First-principles data

formula  space group  lab value  functional  bulk modulus [GPa]
intermetallic ScRuRhAl  Pmmm  -  r2SCAN  180
rhenium silicide Re4Si7  Cm  -  r2SCAN  239
vanadium aluminum boride VAlB4  Immm  -  r2SCAN  220
MoMn2  P63/mmc  -  r2SCAN  106
SrCa2PN  P4/mmm  -  r2SCAN  63
Gd2Mo2O7  I41/a  Gd2Mo2O7 (Fd-3m): bulk modulus = 151.8 GPa (powder, 295 K, synchrotron XRD in a diamond anvil cell)  r²SCAN+U  194
strontium gold fluoride SrAuF4  I4/mcm  -  r2SCAN  69
filled skutterudite Fe4YbSb12  -  -  r2SCAN  74
scandium magnesium boride ScMgB  P-3m1  -  r2SCAN  77
intermetallic YHf2Rh3  P4/mmm  -  r2SCAN  149
C11H14ClNO2  P21  -  r²SCAN+rVV10  12
Cu2PO4F  C2/c  -  r2SCAN  132
yellow thallium iodide  -  bulk modulus = 17.1 GPa  r²SCAN+rVV10  19
Mn5GaS8  F-43m  -  r2SCAN  76
Mg2Rh3Ge  P-3m1  -  r2SCAN  165
Zn2Ir2CoMnTa2  P-4m2  -  r2SCAN  205
La8P3NTe4  R-3m  -  r²SCAN+rVV10  72
intermetallic TiNiAg  I4mm  -  r2SCAN  150
intermetallic Ti3TaSn2  P-3m1  -  r2SCAN  128
YIrGe  Pnma  -  r2SCAN  144
Eu6NpO12  R-3  -  r2SCAN  137
yttrium iridium aluminum germanide Y2IrAl4Ge2  I4/mmm  -  r2SCAN  101
SrCuInP2  C2/m  -  r2SCAN  45
scandium iridium germanide Sc2IrGe  P21/m  -  r2SCAN  113
intermetallic Mg2PdAu4  I4/mmm  -  r2SCAN  113
intermetallic Fe4PdPt5  P4/mmm  -  r2SCAN  218
intermetallic Sr4ZnGa  P4/mmm  -  r²SCAN+rVV10  21
intermetallic Y2AgGa  Fm-3m  -  r2SCAN  73
K2BiWO4(PO4)  Ibca  -  r2SCAN  53
thallium(I) arsenate (Tl3AsO4)  P63  -  r2SCAN  11
intermetallic ScFe2In  Pmma  -  r2SCAN  95
MnP-type nickel monosilicide  -  bulk modulus = 165 GPa (powder, 300 K, synchrotron X-ray diffraction in a diamond anvil cell)  r2SCAN  181